1. Ta2Ru (P-3m1): r2SCAN meta-GGA density 15.71 g/cm³, mean distance to the nearest neighbour 2.737 Å, lattice constant a 4.521 Å, lattice constant c 5.529 Å, shortest distance from Ru to another atom 2.725 Å
2. Al2B4AsP5 (Cm): HSE06 hybrid DFT density 3.080 g/cm³, mean distance to the nearest neighbour 2.046 Å, lattice constant a 18.31 Å, lattice constant b 3.428 Å, lattice constant c 5.939 Å, β of the conventional cell 108.9 °
3. Sc4As3Te (Cmmm): r2SCAN meta-GGA density 5.098 g/cm³, mean distance to the nearest neighbour 2.734 Å, lattice constant a 7.911 Å, lattice constant b 11.15 Å, lattice constant c 3.932 Å, mean distance from the Te site to its 6 nearest neighbours 2.898 Å
4. Cd3Hg3S2Se4 (P3m1): r2SCAN meta-GGA density 6.513 g/cm³, mean distance to the nearest neighbour 2.610 Å, lattice constant a 4.296 Å, lattice constant c 21.04 Å, mean distance from the Hg site to its 4 nearest neighbours 2.639 Å
5. germanium(IV) selenide (Pa-3): r2SCAN meta-GGA density 5.050 g/cm³, mean distance to the nearest neighbour 2.532 Å, lattice constant a 6.718 Å, mean distance from the Ge site to its 6 nearest neighbours 2.844 Å; vs measured: GeSe2 (orthorhombic): density 4.345 g/cm³
6. BaIr2Sb2 (I4/mmm): r2SCAN meta-GGA density 10.16 g/cm³, mean distance to the nearest neighbour 2.803 Å, lattice constant a 4.246 Å, lattice constant c 13.88 Å, mean distance from the Sb site to its 4 nearest neighbours 2.609 Å
7. AuNiP (P4/nmm): r2SCAN meta-GGA density 11.04 g/cm³, mean distance to the nearest neighbour 2.344 Å, lattice constant a 3.891 Å, lattice constant c 5.692 Å, mean distance from the Au site to its first shell of neighbours 2.427 Å
8. BeZn3Se4 (P-43m): DFT (PBEsol) density 5.177 g/cm³, mean distance to the nearest neighbour 2.323 Å, lattice constant a 5.508 Å, mean distance from Zn to its 4 nearest neighbours 2.430 Å, mean distance from Be to its 4 nearest neighbours 2.259 Å
9. Cu2Si2S3O3 (Pmm2): rVV10 density 3.275 g/cm³, mean distance to the nearest neighbour 1.882 Å, lattice constant a 3.175 Å, lattice constant b 10.53 Å, lattice constant c 4.969 Å, mean distance from O to its nearest neighbour 1.668 Å
10. La4NiPt3Si4 (C2): r2SCAN meta-GGA density 8.336 g/cm³, mean distance to the nearest neighbour 2.640 Å, lattice constant a 6.015 Å, lattice constant b 14.45 Å, lattice constant c 6.016 Å, β of the conventional cell 90.78 °
11. AgIn5Se8 (P-42m): r2SCAN meta-GGA density 5.352 g/cm³, mean distance to the nearest neighbour 2.590 Å, lattice constant a 5.838 Å, lattice constant c 11.96 Å, mean distance from the Se site to its 3 nearest neighbours 2.624 Å; vs measured: a = 5.773, c = 11.584 Å (tetragonal P-42m, single crystal, 293 K, single-crystal XRD)
12. Al3GaPNAs2 (Amm2): r2SCAN meta-GGA density 3.796 g/cm³, mean distance to the nearest neighbour 2.173 Å, lattice constant a 3.801 Å, lattice constant b 7.539 Å, lattice constant c 10.55 Å, mean distance from N to its 4 nearest neighbours 2.091 Å